formula & symmetry & system & theory & remark & ω$_{max}$(Γ) [cm-1] & lab value \\
\hline
Ta$_{4}$Au & I4/m & -1% (110) biaxial strain & r2SCAN & without LO-TO splitting & 186 & - \\
Ni$_{3}$Sn & I4/mmm & -3% (110) biaxial strain & PBEsol & without LO-TO splitting & 274 & - \\
La$_{2}$ZrN$_{3}$ & P-3m1 & - & PBEsol & without LO-TO splitting & 487 & - \\
TiO$_{2}$(B) & C2/m & +0.5% axial strain in the [010] direction & PBEsol & without LO-TO splitting & 834 & TiO2 (C2/m): highest zone-centre phonon = 857 cm⁻¹ (nanostructure, Raman spectroscopy) \\
Si4Ge3Sn & Cm & -2% biaxial strain in the (001) plane & r2SCAN & without LO-TO splitting & 508 & - \\
Ba$_{2}$Nb$_{2}$O$_{7}$ & C2/m & ε = +3% along [010], all other strain components zero & r2SCAN & without LO-TO splitting & 885 & - \\
SnPb3C2Ge2 & Pmm2 & - & PBEsol & without LO-TO splitting & 475 & - \\
CaMg$_{2}$As$_{2}$ & P-3m1 & - & PBEsol & without LO-TO splitting & 278 & - \\
AgAuSn$_{2}$ & P4/mmm & cell parameters taken from AgInSn$_{2}$ & PBEsol & without LO-TO splitting & 77 & - \\
W3MoS4O4 & Pm & -3% uniaxial strain along [100], other dimensions held & r²SCAN+D3(BJ) & without LO-TO splitting & 665 & - \\
HgF & I4/mmm & - & rVV10 & without LO-TO splitting & 315 & - \\
A15 Ta3Au & Pm-3n & - & MACE-MPA-0 (machine-learned potential) & without LO-TO splitting & 88 & - \\
RbKCa2Sb2 & P4mm & - & PBEsol & without LO-TO splitting & 199 & - \\
ordered MgS$_{0.2}$Se$_{0.8}$ & Immm & external pressure of 6 GPa & PBEsol & without LO-TO splitting & 339 & - \\
Sc4Se3SCl4 & Fmm2 & +2% biaxial strain in the (001) plane, other dimensions held & HSE06+D3(BJ) & without LO-TO splitting & 330 & - \\
2H-WSe$_{2}$ & - & +2.25% (0001) biaxial strain & rev-vdW-DF2 & without LO-TO splitting & 294 & unstrained WSe2 (P63/mmc): highest zone-centre phonon = 310 cm⁻¹ (resonant Raman scattering) \\
CsInBr$_{3}$ & Imm2 & -4.5% biaxial strain parallel to (001), zero out-of-plane strain & PBEsol & without LO-TO splitting & 234 & - \\
Au$_{5}$Ag & Cmmm & -1% axial strain in the [010] direction & PBEsol & without LO-TO splitting & 158 & - \\
ordered CuIn$_{0.5}$Ga$_{0.5}$O$_{2}$ & Pmma & - & PET-OMat-S (machine-learned potential) & without LO-TO splitting & 692 & - \\
Zr$_{4}$PdAg & Cmmm & - & MACE-MPA-0 (machine-learned potential) & without LO-TO splitting & 208 & - \\
ordered MgSe$_{0.125}$S$_{0.125}$Te$_{0.75}$ & Pm & +2% axial strain in the [010] direction & PBEsol & without LO-TO splitting & 313 & - \\
ordered Hf$_{0.75}$Ti$_{0.25}$O$_{2}$ & P-43m & - & r2SCAN & without LO-TO splitting & 751 & - \\
ordered TlGaS$_{0.5}$Te$_{1.5}$ & P3m1 & - & r²SCAN+D3(BJ) & without LO-TO splitting & 280 & - \\
B20 PtAl & P2$_{1}$3 & +2.4% axial strain in the [111] direction & r2SCAN & without LO-TO splitting & 339 & - \\
scheelite-type SrMoO$_{4}$ & I4$_{1}$/a & -0.75% (001) biaxial strain & PBEsol & without LO-TO splitting & 890 & unstrained SrMoO4 (I41/a): highest zone-centre phonon = 886 cm⁻¹ (powder, FT-Raman) \\
BaPt3 & R-3m & -3% uniaxial strain along [11-20] & HSE06 & without LO-TO splitting & 188 & - \\
ZnHfN$_{2}$ & R-3m & - & HSE06 & without LO-TO splitting & 659 & - \\
wolframite-type ScTaO$_{4}$ & P2/c & -1% axial strain in the [100] direction & r²SCAN+D3(BJ) & without LO-TO splitting & 841 & - \\
TiW$_{3}$CN$_{3}$ & Pmm2 & - & PET-OMat-S (machine-learned potential) & without LO-TO splitting & 677 & - \\
Mg$_{4}$GeSe$_{5}$ & I4/m & +1.5% biaxial strain parallel to (001), zero out-of-plane strain & PBEsol & without LO-TO splitting & 214 & - \\
TaMo3 & Immm & - & HSE06 & without LO-TO splitting & 267 & - \\
chalcopyrite ZnSiN$_{2}$ & - & - & LDA & without LO-TO splitting & 893 & - \\